Computed values

PBEsol+U run on anatase TiO2 (space group No. 141) finished: volume = 11 Å³/atom [lab value: volume 11.36 Å³/atom (diffraction)]
AM05 run on TaN (space group P-62m), -1.5% biaxial strain in the (0001) plane finished: volume = 11 Å³/atom [lab value: unstrained TaN (P-62m): volume 11.34 Å³/atom (diffraction)]
DFT-PBE run on Ba2ZrSnO6 (space group No. 225), -1.5% uniaxial strain along [111] finished: volume = 15 Å³/atom
DFT-PBE run on SnAl7 (space group P4/mmm) (remark: doubtful) finished: density of states within about 0.2 eV of the Fermi level = 0.389 states/eV per atom
DFT (r2SCAN) run on ordered Hf0.25Ti0.25Zr0.5O2 (space group No. 2), -1.5% biaxial strain in the (001) plane finished: calculated smallest direct gap = 2.958 eV
DFT (r2SCAN) run on PtIrSi (space group No. 216) (remark: doubtful: it includes the strain energy of another functional's geometry) finished: formation energy = -0.1 eV/atom
DFT-PBE run on GeBi2S2Te2 (space group No. 44) finished: lattice constant a = 5.764 Å, lattice constant b = 6.171 Å, lattice constant c = 12.22 Å, density = 6.188 g/cm³, mean distance to the nearest neighbour = 2.676 Å, shortest distance from S to its first shell of neighbours = 2.303 Å
MACE-MPA-0 (machine-learned potential) run on RuCo6Ni (space group No. 6), -1.5% uniaxial strain along [001] finished: energy relative to the unstrained cell = 2.796 meV/atom, uniaxial stress, positive in tension = -5.283 GPa
PBE+D3(BJ) run on CuSe (space group No. 129), -2.25% uniaxial strain along [100] finished: calculated band gap = 0.0 eV
DFT (r2SCAN) run on Y2O3 (space group No. 114), +2.4% biaxial strain in the (110) plane, other dimensions held finished: energy relative to the unstrained cell = 9.300 meV/atom, mean in-plane stress, positive in tension = 3.840 GPa
DFT-PBEsol run on Pb2SnTiO6 (space group No. 123) finished: hole mass (harmonic mean over directions) = 0.468 m_e
optB88-vdW run on ordered Cd0.5Hg0.5CuS2 (space group No. 156) finished: volume = 22 Å³/atom
DFT-PBEsol run on La2TiNiO6 (space group No. 225) finished: formation energy = -2.9 eV/atom
SevenNet-l3i5+D3(BJ) (machine-learned potential) run on LaLuAl2O6 (space group R32) (remark: without LO-TO splitting) finished: highest zone-center phonon = 745 cm-1
vdW-DF-C09 run on ZrSSe, nanosheet, +0.8% biaxial strain in its plane (remark: doubtful) finished: ionization potential = 5.8 eV
MACE-MPA-0 (machine-learned potential) run on Ni2PCl (space group No. 156) (remark: doubtful: it relaxed to a cell whose proportions differ from the given one's by over 8%) finished: formation energy = -0.2 eV/atom
DFT-PBE run on Ag (space group Fm-3m) finished: volume = 18 Å³/atom [lab value: volume 16.87 Å³/atom (diffraction)]
PBE+D3 run on Ga2NP (space group No. 156) finished: density of states within about 0.2 eV of the Fermi level = 0.083 states/eV per atom
LDA (VWN) run on CrB-type YbSi (space group No. 63) (remark: doubtful: the average over energy may be far from the value at the Fermi level itself, and can even change the other way) finished: density of states within about 0.2 eV of the Fermi level = 2.189 states/eV per atom
DFT (LDA) run on InAl2P3 (space group No. 156) finished: calculated band gap = 1.1 eV
DFT-PBE run on ordered W0.5Mo0.5O3 (space group No. 11) finished: lattice constant a = 6.710 Å, lattice constant b = 5.311 Å, lattice constant c = 6.710 Å, density = 5.394 g/cm³, mean distance to the nearest neighbour = 1.812 Å, β of the conventional cell = 104.6 °
CHGNet 0.3.0 (machine-learned potential) run on KMgCO3F (space group No. 187) finished: volume = 13 Å³/atom
DFT (LDA) run on ZrMo3S8 (space group Pmm2), +2.4% biaxial strain in the (010) plane finished: calculated band gap = 0.0 eV
SevenNet-l3i5 (machine-learned potential) run on Ga4O4TeSe (space group No. 65) finished: formation energy = -0.9 eV/atom